compound, space group, case, functional, mean atomic volume [Å^3/atom], measured
orthorhombic hafnium titanium nitride HfTiN, "Cmmm, orthorhombic", -, DFT-r2SCAN, 13.8, -
Al2MgO4 spinel, "Fd-3m, cubic", -1% (001) biaxial strain, rigid-ion Morse (force field), 9.3, unstrained Al2MgO4 (Fd-3m): volume = 9.87 Å³/atom (diffraction)
orthorhombic GeSiTiZr, "Pmm2, orthorhombic", +3% strain applied along the [100] axis, DFT-PBEsol, 16.6, -
tetragonal Cu3Ag3Sn2 intermetallic, "P4mm, tetragonal", -, PET-OMAD-S (machine-learned potential), 16.3, -
trigonal Mg6S4SeTe, "P3, trigonal", -, PET-OMat-S (machine-learned potential), 25.3, -
cubic rhodium phosphide Rh2P, "Fm-3m, cubic", -, DFT-r2SCAN, 14.1, volume = 13.90 Å³/atom (diffraction)
monoclinic magnesium tin oxide MgSn5O6, "Cm, monoclinic", under an applied pressure of 10 GPa, MACE-MPA-0+D3(BJ) (machine-learned potential), 15.0, -
trigonal Au4Ag5Sn3 intermetallic, "P3m1, trigonal", -2.4% (0001) biaxial strain, PET-OMat-S (machine-learned potential), 19.5, -
ZrSiC2, P63mc, at 6 GPa, PET-OMAD-S (machine-learned potential), 12.8, -
Cd2STe, Cm, -, SevenNet-0 (machine-learned potential), 31.0, -
hexagonal manganese telluride MnTe, "P63/mmc, hexagonal", under an applied pressure of 4 GPa, DFT (LDA), 20.0, MnTe (P63/mmc) at ambient pressure: volume = 24.89 Å³/atom (diffraction)
tetragonal scandium gallium nitride Sc3Ga2N5, "I4/mmm, tetragonal", -, PET-OMat-S+D3(BJ) (machine-learned potential), 10.7, -
tetragonal magnesium iron oxide MgFe2O4, "I41/amd, tetragonal", -1.6% strain applied along the [100] axis, PET-OMat-S (machine-learned potential), 11.1, unstrained MgFe2O4 (P4122): volume = 9.98 Å³/atom (diffraction)
β-O2Sb, -, -, DFT-PBEsol, 12.8, volume = 12.66 Å³/atom (diffraction)
hexagonal As2CCa3Zr, "P-6m2, hexagonal", -, DFT-PBEsol, 23.7, -
monoclinic tantalum tungsten carbide TaWC, "C2/m, monoclinic", -3.6% (001) biaxial strain, DFT-PBE, 12.6, -
tetragonal lead zirconium oxide PbZrO3, "P4mm, tetragonal", -, DFT-PBEsol, 14.3, "PbZrO3 (Pbam): volume = 14.25 Å³/atom (300 K, diffraction)"
tetragonal ClOY, "P4/nmm, tetragonal", -, MACE-MPA-0 (machine-learned potential), 16.9, volume = 16.75 Å³/atom (diffraction)
tetragonal chromium molybdenum oxide CrMoO6, "P4/mmm, tetragonal", under an applied pressure of 7.5 GPa, DFT-r2SCAN, 12.3, -
L21 Au2InLu, -, +3% (001) biaxial strain, DFT-r2SCAN, 20.6, unstrained Au2InLu (Fm-3m): volume = 19.84 Å³/atom (diffraction)
TiO2, P3221, -, Buckingham (force field), 21.4, "TiO2 (P42/mnm): volume = 10.39 Å³/atom (300 K, diffraction)"
monoclinic gallium aluminum selenide GaAlSe3, "Cm, monoclinic", -, DFT-PBEsol, 22.0, -
orthorhombic SiTeZn3, "Pmmm, orthorhombic", -, DFT (LDA), 20.5, -
cubic cesium sodium selenide CsNaSe, "F-43m, cubic", -, SCAN, 40.3, CsNaSe (P4/nmm): volume = 33.56 Å³/atom (diffraction)